DFT results

Al4Ta2Zr (I4/mmm, No. 139) by GGA-PBEsol => volume per atom 17.2 Å3/atom
MnPrGe (P4/nmm, No. 129) by HSE12 => total magnetic moment per atom 2.29 μ_B/atom
PtTeSe4 (C2/m, No. 12), As_Se (2-fold site), 1 in 24 by PET-OMat-S (machine-learned potential) (remark: doubtful: it includes the strain energy of another functional's geometry) => substitution energy E_sub 0.09 eV
ZnRh2Mo (110) surface (P4/mmm, No. 123), 3.9 Å film by TM => vacuum work function 4.71 eV
CuTiZr (100) surface (I4mm, No. 107), 9.2 Å film by GGA-PBEsol => calculated VBM–CBM gap 0.00 eV
anti-bixbyite trizinc dinitride, Al_Zn, 1 in 24 by HSE06 => calculated largest energy gap near the Fermi level 0.873 eV, calculated E_LUMO − E_HOMO 0.000 eV [experiment: Zn3N2 (cubic anti-bixbyite, Ia-3): optical gap 1.32 eV (film, optical transmittance and reflectance)]
Sn2Pd4Ca3 (C2/m, No. 12) by SevenNet-l3i5 (machine-learned potential) => enthalpy of formation -0.77 eV/atom
Sr3CuPtO6 (C2/c), Nb substituting for Pt, 1 in 4 by HSE12 (remark: not the ground state; doubtful) => calculated largest energy gap near the Fermi level 2.251 eV
Al3PtMg3Ge2 (10-10) surface (P-62m, No. 189), 11.7 Å film by r²SCAN => density of states N(E) averaged over approximately EF ± 0.2 eV 0.199 states/eV per atom
Cs3As2Cl9 (P-3m1, No. 164), Rb_Cs (site 2 of 2), 1 in 6 by r2SCAN+D3(BJ)-ATM => substitution energy E_sub 0.21 eV
Sn3TaS6Se2, freestanding sheet by EV93 => density of states N(E) averaged over approximately EF ± 0.4 eV 0.175 states/eV per atom
PdTi2S6 (P-1, No. 2), freestanding sheet, 1 layer by r2SCAN+D3(BJ) => ionisation energy 5.77 eV
La2Zn5Al3 (C222), Ga substituting for Al (5-fold site), 1 in 9 by r2SCAN+SOC => density of states N(E) averaged over approximately EF ± 0.4 eV 0.397 states/eV per atom
In4AsSb3 (C2/m) by HSE06 (remark: doubtful: it includes the strain energy of another functional's geometry) => enthalpy of formation -0.02 eV/atom
AgPdSc2 (Fm-3m, No. 225) by GGA-PBEsol => density of states N(E) averaged over approximately EF ± 0.4 eV 0.827 states/eV per atom
Pd5Pt (100) surface (C2/m, No. 12), 4.5 Å film by r²SCAN => specific surface energy 1.57 J m-2
K2HF (10-10) surface (R-3m, No. 166), 6.7 Å film by HISS => E_vac − E_CBM 1.25 eV
AlGa4In3As8 (Cm, No. 8), V_In^{0} (site 1 of 3), 32-atom cell by r²SCAN => avg. 1NN radial relaxation around the defect (+ outward, − inward) -0.204 Å, largest host-atom relaxation distance 0.281 Å
Mg2Zn3SSe4 (Imm2) by HISS => calculated VBM–CBM gap 3.25 eV
TiPt4 (Imma), (100) surface, 7.9 Å film by vdW-DF-cx => vacuum work function 4.78 eV
Rb3PtH5 (P4/mbm), Au substituting for Pt, 1 in 4 by HSE06 => substitution energy E_sub 2.70 eV
dizirconium silicide (P-62m, No. 189) by GGA-PBEsol => density of states N(E) averaged over approximately EF ± 0.4 eV 0.790 states/eV per atom, G_VRH 71.53 GPa, VRH Young's modulus 182.0 GPa, elastic modulus C11 229.9 GPa, elastic modulus C12 86.33 GPa, elastic modulus C13 94.96 GPa
Ir4PdTi11 (Immm, No. 71), close pair by r²SCAN => shortest Pd–Pd distance 2.635 Å
barium cobaltate (R-3m, No. 166), Ir_Co (site 1 of 2), 1 in 6 by GGA-PBEsol => a-axis lattice constant 5.608 Å, cell parameter along the c axis 20.84 Å, mean distance between the dopant and its 6 nearest neighbours 1.938 Å, relative change in volume per atom 2.971 %